First-principles data

MgAg₂Cu, (100)-oriented film, thickness ≈ 10 Å, indexed as {110} in the underlying tetragonal cell, Cd substituted for the outermost Ag / vdW-DF / computed bandgap: 0.00 eV
RbTl₃Ta₂S₂Br₁₀ (space group Pmm2) / HSE06 / computed bandgap: 2.63 eV
ordered GaTe₀.₅S₀.₅ (space group P6₃mc) / HISS+SOC / computed bandgap: 1.41 eV
YCo2P2 (space group P4/nmm), (100) surface, 5.8 Å film / r²SCAN / computed bandgap: 0.00 eV
MoRuNi, (010)-oriented film, with a thickness of about 8 Å, orientation given in the ordered crystal's own axes / BEEF-vdW / computed bandgap: 0.00 eV
TaRuSi (space group P2₁/m), (010) facet, film thickness 5.6 Å / HSE06 / computed bandgap: 0.00 eV [experimental value: bulk TaRuSi (Ima2): band gap = 0 eV (a metal, no gap)]
Sc₂Zr₂N₃ (space group C2/m), (001) facet, film thickness 16.3 Å / PBEsol / computed bandgap: 0.00 eV
MgCd₂S₂Se (space group Cm) / HSE06 / computed bandgap: 2.05 eV
Ta₂NbGa₂ (space group P4/mbm), (100) facet, film thickness 3.4 Å / LDA / computed bandgap: 0.00 eV
Nb₃VB₄ (space group Pc) / HSE12s / computed bandgap: 0.00 eV
double perovskite CaHe₂ZrF₆ / HSE06 / computed bandgap: 9.31 eV
Y₂SSe₂ (space group Immm), (010) facet, film thickness 8.4 Å / HSE06 / computed bandgap: 2.31 eV